compound  symmetry  system  method  result  experiment
TaWSe4  P-6m2  uniaxial strain ∥ [11-20]: +2%  PBE+D3(BJ)  lattice parameter c 12.67 angstrom; density 9.033 g cm⁻³; ⟨dNN⟩ 2.559 angstrom; shortest bond length from Se to its first coordination sphere 2.543 angstrom; maximum distance from Se to its first-shell neighbors 2.591 angstrom; average transverse strain -0.370 %  unstrained W0.50Ta0.50Se2 (alloy, CdCl2 type, R-3m): density 8.999 g/cm³ (powder, X-ray density)
Sr4Ti3O10  I4/mmm  -0.8% uniaxial strain along [100]  DFT (PBEsol)  lattice parameter c 28.09 angstrom; density 5.135 g cm⁻³; ⟨dNN⟩ 2.096 angstrom; shortest bond length from O to its first coordination sphere 1.931 angstrom; maximum distance from O to its first-shell neighbors 1.987 angstrom; average transverse strain 0.185 %  unstrained Sr4Ti3O10 (Ruddlesden-Popper, I4/mmm): a = 3.9, c = 28.1 Å
LaIn6  P4/nbm  +1.5% uniaxial strain along [100]  DFT (PBEsol)  lattice parameter c 8.517 angstrom; density 7.363 g cm⁻³; ⟨dNN⟩ 2.926 angstrom; shortest bond length from In to its first coordination sphere 2.741 angstrom; maximum distance from In to its first-shell neighbors 3.491 angstrom; average transverse strain -0.273 %  -
high quartz (silicon(IV) oxide)  -  (10-10) in-plane biaxial strain of -2%  r2SCAN meta-GGA  lattice parameter c 5.433 angstrom; density 2.482 g cm⁻³; ⟨dNN⟩ 1.601 angstrom; shortest bond length from Si to its first coordination sphere 1.597 angstrom; maximum distance from Si to its first-shell neighbors 1.604 angstrom; perpendicular strain ε⊥ along the (10-10) normal 2.054 %  unstrained SiO2 (high quartz (hexagonal), P6222): a = 5.01, c = 5.47 Å (high-temperature form); unstrained SiO2 (high quartz (hexagonal, called α in source), P6222): density 2.533 g/cm³ (high-temperature form)
CdZnSeTe  P3m1  (10-10) in-plane biaxial strain of +1.5%  DFT (PBE)  lattice parameter c 7.257 angstrom; density 5.327 g cm⁻³; ⟨dNN⟩ 2.594 angstrom; shortest bond length from Te to its first coordination sphere 2.674 angstrom; maximum distance from Te to its first-shell neighbors 2.877 angstrom; perpendicular strain ε⊥ along the (10-10) normal -1.262 %  -
cristobalite-like GeSe2  I-42d  -1.6% uniaxial strain along [100]  DFT (PBEsol)  lattice parameter c 9.758 angstrom; density 4.808 g cm⁻³; ⟨dNN⟩ 2.377 angstrom; shortest bond length from Ge to its first coordination sphere 2.377 angstrom; maximum distance from Ge to its first-shell neighbors 2.378 angstrom; average transverse strain 0.288 %  unstrained GeSe2 (I-42d): a = 5.731, c = 9.691 Å (powder X-ray diffraction); unstrained GeSe2 (layered, α-GeS2 type, P21/c): density 4.39 g/cm³
Tl3SbS3  R3m  +1.5% uniaxial strain along [11-20]  DFT (PBEsol)  lattice parameter c 7.322 angstrom; density 7.331 g cm⁻³; ⟨dNN⟩ 2.685 angstrom; shortest bond length from Sb to its first coordination sphere 2.455 angstrom; maximum distance from Sb to its first-shell neighbors 2.458 angstrom; average transverse strain -0.434 %  unstrained Tl3SbS3 (R3m): a = 9.519, c = 7.364 Å (diffraction)
Sr2ZrSnO6  I4/m  (100) in-plane biaxial strain of +1.5%  DFT (PBEsol)  lattice parameter c 8.382 angstrom; density 5.809 g cm⁻³; ⟨dNN⟩ 2.183 angstrom; shortest bond length from Zr to its first coordination sphere 2.078 angstrom; maximum distance from Zr to its first-shell neighbors 2.099 angstrom; perpendicular strain ε⊥ along the (100) normal -1.168 %  -